{"formula": "Mn-Sn-Bi compound Mn6SnBi", "sg": "P-6m2", "xc": "r2SCAN meta-GGA", "remark": "doubtful: it includes the strain energy of another functional's geometry", "formation energy from the elements [eV/atom]": 0.32}
{"formula": "platinum disulfide (PtS2)", "sg": "P-3m1", "case": "(0001) biaxial strain, ε = -1.6%", "measured": "unstrained PtS2 (P-3m1): volume 18.26 Å³/atom (diffraction)", "xc": "PBE+D3(BJ)", "volume per atom [A^3/atom]": 17.2}
{"formula": "Ge4SSe2Te", "sg": "Pm", "xc": "DFT (PBEsol)", "hole eff. mass (directional harmonic avg.) [m₀]": 0.521}
{"formula": "YLuSi2O7", "sg": "C2/m", "xc": "revTPSS", "remark": "doubtful", "hole eff. mass (directional harmonic avg.) [m₀]": 2.598}
{"formula": "monoclinic sodium nickel oxide", "measured": "ordered moment 1 μB (monoclinic Jahn-Teller distorted layered structure, powder, for Ni, neutron diffraction)", "xc": "r2SCAN meta-GGA", "maximum local spin moment [Bohr magnetons]": 0.867}
{"formula": "zirconium tin selenide Zr2Sn3Se10", "sg": "C2/m", "case": "(100) biaxial strain, ε = +3%", "xc": "r2SCAN+rVV10", "strain-induced change in total energy [meV atom⁻¹]": 12.53, "mean biaxial stress (tension positive) [GPa]": 2.421}
{"formula": "TiZrVSi6", "sg": "P2", "xc": "PET-OMat-S (machine-learned potential)", "G_VRH [GPa]": 96.75, "Young's modulus E in the Hill approximation [GPa]": 236.5, "Poisson's ratio (Voigt–Reuss–Hill average)": 0.222, "longitudinal wave velocity of the polycrystalline aggregate [km s⁻¹]": 7.720, "vt (polycrystal) [km s⁻¹]": 4.614, "θD from the mean sound velocity [K]": 622.6}
{"formula": "Cd2Zn6S5Se3", "sg": "P3m1", "case": "(11-20) biaxial strain, ε = +1%", "xc": "DFT (PBEsol)", "ε⊥ (normal to the (11-20) plane) [%]": -0.901}
{"formula": "K3Sb2Cl9", "sg": "P321", "case": "+3% (0001) biaxial strain, out-of-plane dimension fixed", "xc": "r2SCAN meta-GGA", "nearest-neighbor distance averaged over all atoms [Å]": 2.735, "minimum first-shell coordination distance d_min of K [Å]": 3.088, "distance from potassium to the furthest atom in its first coordination sphere [Å]": 3.482}
{"formula": "ZnNiSi2O6", "sg": "C2/c", "xc": "PET-OMat-S (machine-learned potential)", "volume per atom [A^3/atom]": 11.3}
{"formula": "cubic perovskite potassium magnesium fluoride", "xc": "DFT (PBEsol)", "calculated VBM–CBM gap [eV]": 6.79}
{"formula": "hafnium tin sulfide HfSnS4", "case": "nanosheet", "xc": "DFT (PBE)", "lowest optical phonon frequency at Γ (imaginary shown as negative) [cm⁻¹]": 37.28}